Computed values

Compound  Symmetry  Case  Method  Remark  Result  experiment
InGa2P2Sb  I-4m2  (100) surface, 6.2 Å film  MACE-MPA-0 (machine-learned potential)  -  specific surface energy 0.53 J m-2  -
LiZnP  -  (110) film, about 14 Å thick  HSE06@PBE  -  electron affinity (EA) 2.78 eV  -
Ru2Al3  -  (001) film, about 7 Å thick  r2SCAN  -  work function 3.30 eV  -
BiSb3  R3m, #160  (11-20) face, film thickness 8.7 Å  PBE  doubtful: it includes the strain energy of another functional's geometry  specific surface energy 0.32 J m-2  -
wurtzite boron nitride  -  (11-20) face, film thickness 6.4 Å  LDA  -  calculated minimum direct band gap 3.920 eV  BN (hexagonal (layered), P63/mmc): smallest direct gap = 6.42 eV (film, 300 K, photocurrent excitation spectroscopy)
CrO3  Ama2  Ta substituting for Cr, 12.5% Ta  r2SCAN+D3(BJ)  -  lattice parameter a 5.835 angstrom; b 8.362 angstrom; lattice parameter c 4.604 angstrom; mean dopant-site bond length (CN = 4) 1.870 angstrom; relative variation of the volume per atom 0.850 %  -
Ga2Al3As2SbP2  Cm, #8  -  PET-OMAD-S (machine-learned potential)  -  enthalpy of formation -0.35 eV per atom  -
Pb3S2Se  I4/mmm, #139  selenium-site chlorine, sublattice concentration 1/5  PBEsol  -  substitution energy -0.30 eV  -
WMo2Si6  C222, #21  -  PBEsol  -  arithmetic mean of the Voigt and Reuss shear moduli 159.2 GPa; isotropic Young's modulus in the Voigt–Reuss–Hill (VRH) scheme 386.8 GPa; Poisson's ratio from the Hill-averaged bulk and shear moduli 0.215; polycrystalline longitudinal sound velocity 7.612 km/s; vt (polycrystal) 4.587 km/s; ΘD (elastic) 637.8 K  -
ZrO2  Pca21  (100) surface, 10.4 Å film  SevenNet-l3i5 (machine-learned potential)  -  specific surface energy 1.07 J m-2  ZrO2 (phase not stated): mean surface energy = 0.6 J/m²
ZrSeTe  P3m1, #156  freestanding sheet, 3 monolayers  r2SCAN  doubtful  work function 5.07 eV  -
Al6C3SeS2  P31m, #157  -  PBEsol  -  lattice parameter a 5.987 angstrom; lattice parameter c 6.115 angstrom; density 2.983 g/cm^3; ⟨dNN⟩ 2.049 angstrom; smallest interatomic separation 1.914 angstrom  -
CsK3Br4  Im-3m  Te substituting for Br, 1 in 16  LDA  -  total spin magnetic moment of the cell 1 μ_B; largest on-site spin moment 0.763 μ_B  -
CuAgBr2  R3m, #160  -  RPBE  -  calculated minimum direct band gap 0.597 eV  -
Zr3Si3N8  Pm  -  MACE-MPA-0 (machine-learned potential)  -  enthalpy of formation -1.09 eV per atom  -
B-type yttrium oxide  -  (100) face, film thickness 11.3 Å  r2SCAN  -  calculated minimum direct band gap 4.095 eV  bulk Y2O3 (Ia-3): band gap = 5.6 eV (approximate)